First-principles data

GGA-PBE run on hafnon (HfSiO₄), +2.25% [100]/[001] shear strain (remark: without LO-TO splitting) finished: highest-frequency Γ mode without LO–TO splitting = 980 cm^-1; vs expt.: unstrained HfSiO4 (I41/amd): highest zone-centre phonon 1018 cm⁻¹ (Raman spectroscopy)
PET-OMat-S (machine-learned potential) run on SnGeSi6O16 (C2), -2% biaxial strain in the (010) plane finished: V/N = 15.4 Å^3/atom
r²SCAN run on Hf₂SnGeO₈ (#71) finished: longest Hf–X distance (X = first-shell neighbor) = 2.098 Å
GGA-PBE run on SrZrFe4 (F-43m) finished: computed VBM–CBM gap = 0.00 eV